First-principles data

Calculations on tetragonal Gd₂NbPt₅Se (space group P4/nmm) with r2SCAN yield a bulk modulus of 137 GPa.
With PBE, we obtain for tetragonal CrAsO₄ (space group I4₁md) a net magnetic moment of 0.00 μB/atom.
With r²SCANh, we obtain for CaHfO3 (space group Imma) a volume of 12.8 Å³/atom.
With r2SCAN, we obtain for monoclinic ErS₂ (space group P2₁/c) a volume of 19.6 Å³/atom.
Calculations on rhombohedral NdSn₄Sb₄ (space group R-3m) with the learned potential PET-OMat, at its own relaxed structure and not DFT's yield a volume in a learned potential, at its own relaxed structure of 31.13 Å³ per atom, a formation energy in a learned potential, at its own relaxed structures of -0.243 eV per atom and an energy above rivals in a learned potential, at its own relaxed structures of 30 meV per atom.
Calculations on monoclinic Lu₂Ag₂CdS₅ (space group C2/m) with r2SCAN yield a shear modulus of 30 GPa and a Young's modulus of 78 GPa.
Calculations on face-centered cubic Nd (no spin) with PBE yield a density of 6.75 g/cm³ and a states at Fermi level of 1.41 per eV per atom. Experimentally, Nd (dhcp, P63/mmc) has a density of 7.004 g/cm³ (298 K).
Calculations on gamma-P₃N₅ (space group Imm2) with r2SCAN yield a volume of 9.7 Å³/atom. When it is measured, the volume is 9.25 Å³/atom (diffraction).